Computed values

Q: What does r2SCAN give for Sc3Zr2Ag3 (space group Immm)?
A: The C$_{44}$ is 12.0 GPa, the C$_{55}$ is 51.6 GPa and the C$_{66}$ is 37.6 GPa.

Task: estimate the r2SCAN result for Pd9PtZn2 (space group P4/mmm).
Answer: compression modulus 183 GPa

Q: What does r2SCAN give for cubic GaMnNiPd (space group F$\bar{4}$3m)?
A: The imaginary dielectric function ε$_2$ (interband only) at 3 eV is 8.7 and the imaginary dielectric function ε$_2$ (interband only) at 5 eV is 6.5.

Q: What does r2SCAN with spin–orbit coupling give for cubic AuInTi (space group F$\bar{4}$3m)?
A: The band gap E$_g$ including spin-orbit coupling (r2SCAN) is 0.46 eV.

Task: estimate the r2SCAN+rVV10 result for rhombohedral InSY$_2$ (space group R$\bar{3}$m).
Answer: E$_f$ -1.44 eV atom⁻¹

Task: estimate the r2SCAN result for orthorhombic BaO$_4$Sc$_2$ (space group Cmcm).
Answer: energy above hull (E$_{hull}$) 88 meV/atom, cohesion energy 6.58 eV atom⁻¹ and density 5.12 g/cc

Q: What does r2SCAN give for orthorhombic CaCu$_2$Ga$_5$ (space group Immm)?
A: The C$_{44}$ is 39.9 GPa, the C$_{55}$ is 32.0 GPa and the C$_{66}$ is 46.8 GPa.

Task: estimate the r2SCAN result for tetragonal AsCa$_5$Ga$_2$ (space group I4/mcm).
Answer: unscreened plasma frequency 1.38 eV, √⟨v_F²⟩ 2.01 ×10⁵ m/s, ρ·λ 56.8 ×10⁻¹⁶ Ω m², ω$_p$,min 1.17 eV, largest intraband plasma frequency 1.74 eV and product of bulk resistivity and mean free path (ρ$_{0λ}$) along the optimal axis 41.1 ×10⁻¹⁶ Ω m²

Q: What does r2SCAN give for tetragonal Au$_6$ScSi$_2$ (space group P4/mmm)?
A: The color coordinate L* is 78, the color coordinate a* is 2, the CIELAB yellow-blue coordinate b* is 0.00 and the C* value in CIELAB color space is 2.

Task: estimate the r2SCAN result for tetragonal AsPd$_5$Zr (space group P4/mmm).
Answer: shear modulus 51.2 GPa, modulus of elasticity 139 GPa, negative ratio of transverse to axial strain 0.36, density 10.1 g/cc, bulk modulus 166 GPa and universal anisotropy factor A$_U$ 0.43

Task: estimate the r2SCAN result for alpha-quartz O$_2$Si.
Answer: valence-band separation E$_{v1}$ − E$_{v2}$ 0.05 eV

Task: estimate the r2SCAN result for monoclinic Ag$_4$F$_9$Zn$_2$ (space group C2/c).
Answer: average Bader volume of Ag 18.2 Å³, average Bader volume of Zn 8.9 Å³ and average Bader volume of F 13.5 Å³

Q: What does r2SCAN give for LaMgIrZn2 (space group Imm2)?
A: The average Bader volume of La is 21.9 Å³, the average Bader volume of Mg is 6.7 Å³, the average Bader volume of Ir is 28.4 Å³ and the average Bader volume of Zn is 21.9 Å³.

Task: estimate the r2SCAN+U result for KPuO3 (space group Pm-3m).
Answer: average Bader volume of K 18.1 Å³, average Bader volume of Pu 14.6 Å³ and average Bader volume of O 15.0 Å³

Experimentally, NiO6ReSr2 (I4/m) has a volume of 12.17 Å³/atom (diffraction).
Q: What does r2SCAN+U give for double perovskite NiO$_6$ReSr$_2$?
A: The V/N is 12.2 Å³/atom.

Task: estimate the r2SCAN result for rhombohedral P$_3$Sc$_8$SeTe$_4$ (space group R$\bar{3}$m).
Answer: shear modulus 54.3 GPa, modulus of elasticity 133 GPa, negative ratio of transverse to axial strain 0.23, density 4.88 g/cc, bulk modulus 81.0 GPa and universal anisotropy factor A$_U$ 0.38

Task: estimate the r2SCAN result for hexagonal InNdNi (space group P$\bar{6}$2m).
Answer: average Bader volume of Nd 20.7 Å³, average Bader volume of Ni 19.7 Å³ and average Bader volume of In 23.8 Å³

Task: estimate the r2SCAN result for tetragonal CoFe$_2$V (space group P4/mmm).
Answer: resistivity × MFP, worst axis 8.81 ×10⁻¹⁶ Ω m² and spin polarization of the current 12 %

Q: What does r2SCAN give for trigonal AgScSe$_2$ (space group P$\bar{3}$m1)?
A: The C$_{11}$ is 113 GPa, the C$_{12}$ is 48.8 GPa, the C$_{13}$ is 46.5 GPa, the C$_{33}$ is 108 GPa, the C$_{44}$ is 12.8 GPa and the C$_{14}$ is 3.2 GPa.

Task: estimate the r2SCAN result for Co3Ni (space group P4/mmm).
Answer: smallest cobalt–cobalt separation d$_{min}$ 2.47 angstrom and smallest nickel–nickel separation d$_{min}$ 2.47 angstrom

Q: What does r2SCAN give for hexagonal AlAuZr (space group P6$_3$mc)?
A: The magnitude of C$_Q$(Al) is 9.56 MHz and the highest ν$_{NQR}$(Al) is 2.87 MHz.

Task: estimate the r2SCAN result for Ti2NiPdCu2Ga2 (space group P-4m2).
Answer: density of electronic states at ε$_F$ 0.40 per eV per atom

Task: estimate the HSE06 result for monoclinic K$_3$O$_6$Rb$_2$Tc (space group C2/m).
Answer: calculated lowest direct bandgap 2.87 eV and calculated fundamental gap including spin–orbit effects 2.83 eV

Task: estimate the r2SCAN+U+rVV10 result for triclinic Cl$_3$HgV (space group P$\bar{1}$).
Answer: V/N 26.2 Å³/atom